Calculated properties

CoSb2Te4 (R-3m), sheet, 2 layers by rev-vdW-DF2 => computed band gap 0.00 eV
orthorhombic ordered Cd0.2Zn0.8S0.2Se0.8 (Imm2) by SCAN => computed band gap 1.73 eV
tetragonal RuIrGeSi (P4mm) by DFT-PBEsol => computed band gap 0.00 eV
Fe (Fm-3m), (111) surface, 9.8 Å film by WC (remark: doubtful) => computed band gap 0.00 eV [lab value: bulk Fe (Im-3m): band gap 0 eV (a metal, no gap)]
monoclinic ZrSnN2Cl2 (C2/m) by HSE06@PBE => computed band gap 2.52 eV
wurtzite MgTe (10-10), 4.0 Å slab by DFT (LDA) => computed band gap 2.81 eV [lab value: bulk MgTe (β, wurtzite, P63mc): band gap 3.49 eV (direct)]
rhombohedral Li4AuCuSb2 (11-20) (R3m), 6.8 Å slab by DFT-PBEsol (remark: doubtful: the gap is so narrow that the bands may be crossed or inverted) => computed band gap 0.06 eV
Bi6Te6Se2S, freestanding sheet by hybrid DFT (HSE06) => computed band gap 1.46 eV
PbZnSSe (P3m1) by hybrid DFT (HSE06) (remark: doubtful: the gap is so narrow that the bands may be crossed or inverted) => computed band gap 0.12 eV
orthorhombic MnCoAlIn (Imma) by DFT-PBE => computed band gap 0.00 eV
trigonal LaYO3 (P3m1) by HSE06@PBE => computed band gap 5.86 eV
monoclinic B2NAs (010) (C2/m), 6.6 Å slab by DFT (r2SCAN) => computed band gap 0.32 eV